Calculated properties

1. cubic AsS3(211) surface in I213: r2SCAN+rVV10 (remark: may be polar) specific surface energy 0.42 J/m²
2. luzonite-type Ga0.75Al0.25As: r2SCAN meta-GGA modulus of elasticity in shear 47 GPa, elastic modulus (E) 116 GPa
3. tetragonal Ca2C in P42/mnm: r2SCAN meta-GGA volume per atom 23.9 Å³ per atom
4. monoclinic Mo12In3RbSe5S7 in Pm: HSE06 hybrid DFT computed lowest direct bandgap 0.08 eV
5. hexagonal GaIr3(10-10) surface in P63/mmc, slab: large: BEEF-vdW, on RPBE's structures O adsorption energy (BEEF-vdW) 0.56 eV
6. monoclinic Nb2Sr4Rb3Cs3O12 in C2/m: r2SCAN+rVV10 magnetic moment per atom 0.00 μB/atom
7. trigonal Pd3Fe(0001) surface in P-3m1: r2SCAN meta-GGA specific surface energy 1.24 J/m²
8. X1 phase YSO: HSE06 hybrid DFT computed lowest direct bandgap 6.72 eV, computed fundamental gap including spin–orbit effects 6.54 eV, ρ_calc 4.76 g cm⁻³, signed distance to the hull of all other phases (positive above) 24 meV per atom [lab value: Y2SiO5 (C2/c): optical gap 6.69 eV (8 K); Y2SiO5 (phase not stated): density 4.44 g/cm³]
9. GdAg12Cd5InSn5Te12Se12 in C2: r2SCAN+rVV10 computed energy band gap 0.24 eV
10. orthorhombic ZnAu5(151) surface in Cmmm: r2SCAN meta-GGA vacuum work function 5.02 eV
11. trigonal Al2Be6O9 in P-31m: r2SCAN meta-GGA formation enthalpy -3.02 eV atom⁻¹
12. triclinic Al4Cd4LiNa3P8 in P1, start: r²SCAN: G0W0 from r2SCAN lowest direct E_g^QP (G0W0 from r2SCAN) 2.50 eV, ΔE_g (direct minus fundamental, G0W0 from r²SCAN) 0.00 eV
13. monoclinic Na6CrO8 in P21/m: r2SCAN meta-GGA formation enthalpy -1.55 eV atom⁻¹
14. tetragonal ReTl2O6 in P42/mnm: r2SCAN meta-GGA magnetic moment per atom 0.00 μB/atom
15. rhombohedral Be4B6O13 in R3m: HSE06 hybrid DFT computed lowest direct bandgap 8.67 eV, ρ_calc 2.94 g cm⁻³, signed distance to the hull of all other phases (positive above) 44 meV per atom
16. monoclinic scandium tantalate in P21/c: HSE06 hybrid DFT computed energy band gap 4.75 eV